C14H16MgN2O12 (P-1): theory against experiment

Volume: lab: 9.75 Å³/atom (200 K, diffraction) | calculated: r2SCAN+rVV10 9.24 Å³/atom